Calculated properties

formula  space group  system  observed  functional  remark  computed smallest direct gap [eV]
monoclinic ordered PbSe0.6Te0.4  C2/m  -  -  rev-vdW-DF2  -  0.529
Sr3SnO4  -  sheet  -  HSE06 hybrid DFT  -  2.551
tetragonal ordered KTa0.5Nb0.5O3  P4/mmm  pressure: 10 GPa  -  DFT (PBEsol)  -  1.986
tetragonal LaLuAl2O6  I-42m  -  -  PBE0@PBE  -  6.294
orthorhombic ordered MoSe1.5Te0.5  Pmm2  -  MoSe1.5Te0.5 (alloy, P63/mmc): optical gap = 1.42 eV (1 layer, photoluminescence peak)  DFT-LDA  -  0.818
zincblende CuCl  F-43m  -  band gap = 3.35 eV (bulk)  PBE+U  -  1.696
trigonal Na2PdC2  P-3m1  -  smallest direct gap = 2.09 eV (powder, diffuse reflectance)  r2SCAN meta-GGA  -  0.987
ScAlO3  R3c  +1% uniaxial strain along [1-100]  -  DFT (PBE)  -  4.782
orthorhombic SiO2  C2221  (001) in-plane biaxial strain of +2%, no out-of-plane cell relaxation  unstrained SiO2 (P42/mnm): optical gap = 8.75 eV (single crystal, 290 K, optical absorption threshold)  DFT (PBE)  -  5.506
triclinic Si2As3PO14  P1  -2% equibiaxial strain in (001)  -  HSE06@PBE  -  4.922
rhombohedral ordered GeSe0.5Te0.5  R-3m  -  -  DFT (PBE)  doubtful: the gap is so narrow that the bands may be crossed or inverted  0.102
SnSe  -  atomically thin sheet  -  revPBE  -  1.144